* C$_2$F$_6$O$_3$ [No. 2]: HSE06+D3(BJ) volume 13.6 Å^3/atom [expt.: volume = 12.73 Å³/atom (diffraction)]